Computed values

| Formula | Space group | Case | Method | Volume [Å³ per atom] | measured |
|---|---|---|---|---|---|
| ZrPtSi | Pnma | -1% uniaxial strain along [001] | r²SCAN+SOC | 16.2 | unstrained ZrPtSi (Pnma): volume = 16.17 Å³/atom (295 K, diffraction) |
| TaW₆Al | P4/mmm, no. 123 | - | GGA-PBEsol | 15.8 | - |
| CH₇N₇O₄ | Pc, no. 7 | at p = 2 GPa | PET-OMAD-S+D3(BJ) (machine-learned potential) | 8.0 | CH7N7O4 (Pc) at ambient pressure: volume = 9.59 Å³/atom (293 K, diffraction) |
| Li₃AuTe₂ | I4₁32, no. 214 | - | SevenNet-0 (machine-learned potential) | 23.9 | - |